Computed values

Within HISS, the (110) facet of barium niobium oxide (BaNb2O6) (C2/m) (10.8-Å-thick slab) is found to have a calculated bandgap of 6.16 eV. Measurements on bulk BaNb2O6 (C2221) find a band gap of 3.77 eV (powder, diffuse reflectance). The (110) facet of Sc4RhGa3 intermetallic (P4/mmm) (7.0-Å-thick slab) was studied in HSE, where its calculated bandgap equals 0.00 eV. The (110) surface of TaCoCuAl (F-43m) (8.4 Å film) was studied in HISS+SOC, where its calculated bandgap equals 0.00 eV. iron gallium germanide (Fe12GaGe3) (Imm2) was studied in r²SCAN, where its calculated bandgap equals 0.00 eV. The (010) facet of iron nitride (FeN2) (Pnnm) (9.1-Å-thick slab) was studied in TM, where its calculated bandgap equals 0.00 eV. Within HSE03, the (11-20) facet of VNiGa intermetallic (P-6m2) (10.1-Å-thick slab) is found to have a calculated bandgap of 0.00 eV. The (100) facet of zirconium tantalum silicide (ZrTaSi) (P4/nmm) (5.7-Å-thick slab) was studied in HISS, where its calculated bandgap equals 0.00 eV. The (100) facet of tetragonal CsSrCl3 (11.6-Å-thick slab) was studied in PBEsol+D4+SOC, where its calculated bandgap equals 4.74 eV.